How well do first-principles methods describe Fe2TlSe2 (I4/mmm)?

### Lattice constant a
| source | value | notes |
|---|---|---|
| DFT-PBEsol | 3.607 Å | calculated |
| lab | 3.89 Å | X-ray diffraction |

### Lattice constant c
| source | value | notes |
|---|---|---|
| DFT-PBEsol | 15 Å | calculated |
| lab | 14 Å | - |